{"compound": "RbSbO3", "space_group": "Cmmm", "method": "HSE06 hybrid DFT", "calculated band gap [eV]": 1.64}
{"compound": "Cr2NCl3", "space_group": "P21/m", "method": "r2SCAN+U", "largest atomic moment [μB]": 2.51, "magnetisation [T]": 0.00, "lead of parallel spins over the best other order [meV per magnetic atom]": -125}
{"compound": "LiBaAgS2", "space_group": "I-4m2", "system": "start: r²SCAN", "method": "GW (G₀W₀@r2SCAN)", "calculated band gap [eV]": 2.66}
{"compound": "Ca3Cu3ZnGa", "space_group": "Cmc21", "method": "DFT (PBE)", "formation energy [eV/atom]": -0.25}
{"compound": "AgAlSnS4", "space_group": "Imma", "method": "r2SCAN meta-GGA", "magnetic moment [μB/atom]": 0.00}
{"compound": "KNaIn2Po4", "space_group": "P4/mcc", "method": "r2SCAN+rVV10", "density [g/cm³]": 6.80, "energy above competing phases [meV/atom]": 0, "cohesive energy [eV/atom]": 2.77}
{"compound": "W4Be2C5", "space_group": "R-3m", "method": "r2SCAN meta-GGA", "volume [Å³/atom]": 9.3}
{"compound": "Tl6InAs3", "space_group": "P21/m", "method": "r2SCAN+rVV10", "formation energy [eV/atom]": -0.01}
{"compound": "KCuCr2O8", "space_group": "C2/m", "method": "r2SCAN+U", "calculated least direct gap [eV]": 0.96}
{"compound": "NbCoB", "space_group": "I4/mmm", "method": "r2SCAN meta-GGA", "formation energy [eV/atom]": -0.45}
{"compound": "wurtzite-derived beta-CuGaO2", "method": "r2SCAN meta-GGA", "density [g/cm³]": 5.76, "energy above competing phases [meV/atom]": 174, "cohesive energy [eV/atom]": 4.44, "expt.": "CuGaO2 (R-3m): density 6.034 g/cm³ (X-ray)"}
{"compound": "AgCoS2", "space_group": "R-3m", "system": "gap: own, wavelength: 2000, thickness: 500", "method": "r2SCAN+rVV10 with independent particles and r2SCAN+rVV10's gap, where absorption reaches 1 per μm", "remark": "by direct transitions alone, 0.63 eV above the indirect gap", "photon energy at which absorption reaches 1 per μm [eV]": 1.22}
{"compound": "CrMnB4", "space_group": "P-6m2", "method": "DFT (PBE)", "volume [Å³/atom]": 7.9}
{"compound": "Rb2PtCl6", "space_group": "Fm-3m", "method": "r2SCAN+rVV10", "magnetic moment [μB/atom]": 0.00}
{"compound": "PtBeAl3", "space_group": "P3m1", "method": "DFT (PBE)", "formation energy [eV/atom]": -0.40}
{"compound": "CoOsIr", "space_group": "P-3m1", "method": "DFT (PBEsol)", "volume [Å³/atom]": 13.0}
{"compound": "Co3Pt", "space_group": "I4/mmm", "method": "r2SCAN meta-GGA", "formation energy [eV/atom]": -0.08}
{"compound": "V4W3", "space_group": "I4/mmm", "method": "r2SCAN meta-GGA", "volume [Å³/atom]": 14.3}
{"compound": "YCoAl2", "space_group": "Cmcm", "method": "derived from the RPA on formation and cohesion (on PBEsol's orbitals)", "heat of formation per weight by the RPA [kJ/g]": 0.993}
{"compound": "Cs2RaBaBr6", "space_group": "Fm-3m", "method": "r2SCAN+rVV10", "formation energy [eV/atom]": -2.19}
{"compound": "Li2AgBi", "space_group": "F-43m", "method": "the RPA on formation and cohesion (on PBEsol's orbitals)", "cohesive energy by the RPA [eV per atom]": 2.44, "formation energy by the RPA [eV per atom]": -0.40}
{"compound": "RbCaCl3", "space_group": "R-3c", "method": "HSE06 hybrid DFT", "calculated least direct gap [eV]": 6.72}
{"compound": "Zr3N4", "space_group": "Fd-3m", "method": "DFT (PBE)", "volume [Å³/atom]": 13.7, "expt.": "Zr3N4 (I-43d): volume 10.94 Å³/atom (diffraction)"}
{"compound": "CsFe2As2", "space_group": "I4/mmm", "method": "r2SCAN+rVV10", "density [g/cm³]": 5.53, "energy above competing phases [meV/atom]": -49, "cohesive energy [eV/atom]": 3.73, "states at Fermi level [per eV per atom]": 0.38}